Computed values

PBE+D3(BJ) run on 3R-MoSSe in R3m, +1% uniaxial strain along [11-20] (remark: without LO-TO splitting) finished: top optical phonon = 435 cm-1; vs experiment: MoSSe (P3m1): highest zone-centre phonon 442 cm⁻¹ (film, 1 layer, 10 K, Raman)
GGA-PBEsol run on Na2BaNBr in P4/mmm, (110) biaxial strain, ε = +2% finished: density of states within about 0.2 eV of the Fermi level = 0.314 states/eV per atom, energy relative to the unstrained cell = 3.975 meV/atom, mean in-plane stress, positive in tension = 1.286 GPa